DFT results

compound & symmetry & system & theory & remark & result & experiment \\
\hline
B4 MgO & - & +3% biaxial strain in the (11-20) plane & PBEsol & - & a-axis lattice constant 3.354 Å; cell parameter along the c axis 5.166 Å; density 2.740 g/cc; mean nearest-neighbour distance 1.990 Å; minimum first-shell coordination distance d$_{min}$ of Mg 1.990 Å; d$_{max}$ from Mg to its first coordination shell 2.009 Å & unstrained MgO (Fm-3m): density 3.58 g/cm³ (Irtran 5) \\
CsLuSeTe & Pmm2 & - & LDA & - & V/N 43.0 Å³ per atom & - \\
ZrNbSiGe & Pmm2 & - & PBE & - & N(E) within ~0.2 eV of E$_{F}$ 0.520 states/eV per atom & - \\
ordered SnSe$_{0.25}$Te$_{0.75}$ & #123 & -4.5% biaxial strain in the (001) plane, other dimensions held & PBEsol & - & E$_{strained}$ − E$_{unstrained}$ 64.81 meV/atom; mean in-plane stress σ$_{∥}$ (positive = tensile) -8.771 GPa & - \\
MnP-type FeP & - & +1% biaxial strain in the (001) plane & PET-OMat-S (machine-learned potential) & not the ground state & V/N 11.5 Å³ per atom & unstrained FeP (Pnma): volume 11.80 Å³/atom (diffraction) \\
VTaSe$_{4}$ & #187 & -3% biaxial strain in the (0001) plane & PBE+D3(BJ) & - & strain perpendicular to the (0001) plane 1.332 % & - \\
cubic SrF$_{2}$ & #225 & -2.25% biaxial strain in the (001) plane & PET-OMat-S+D3(BJ) (machine-learned potential) & - & V/N 16.0 Å³ per atom & unstrained SrF2 (Fm-3m): volume 15.54 Å³/atom (diffraction) \\
LuMn$_{6}$Pb$_{6}$ & #191 & - & PBE & - & maximum site-projected spin moment 3.270 Bohr magnetons & - \\
WMoN2 & Pmm2 & - & MACE-MPA-0 (machine-learned potential) & without LO-TO splitting & highest phonon wavenumber at q = 0 (without LO–TO splitting) 631 1/cm & - \\
Sn$_{3}$Ge$_{4}$C & #156 & -2.25% biaxial strain in the (10-10) plane & GFN1-xTB (tight binding) & - & V/N 23.0 Å³ per atom & - \\
Cu$_{2}$O & #224 & - & RPBE & without LO-TO splitting & highest phonon wavenumber at q = 0 (without LO–TO splitting) 584 1/cm & highest zone-centre phonon 605 cm⁻¹ (cuprite, single crystal, infrared reflectance with Kramers-Kronig transformation) \\
ordered Ni$_{2}$Si$_{0.25}$Ge$_{0.75}$ & #187 & - & PBEsol & - & N(E) within ~0.4 eV of E$_{F}$ 0.566 states/eV per atom & - \\
WZrS$_{2}$Se$_{2}$ & #6 & - & optB88-vdW & - & N(E) within ~0.4 eV of E$_{F}$ 0.538 states/eV per atom & - \\
ZrMoC & #157 & - & PBEsol & - & V/N 14.0 Å³ per atom & - \\
Na3Cr3GeO8 & P2/m & - & PBEsol & - & maximum site-projected spin moment 2.725 Bohr magnetons & - \\
Ga$_{8}$SnGeO$_{16}$ & #2 & - & PBEsol & - & formation energy from the elements -1.88 eV atom⁻¹ & - \\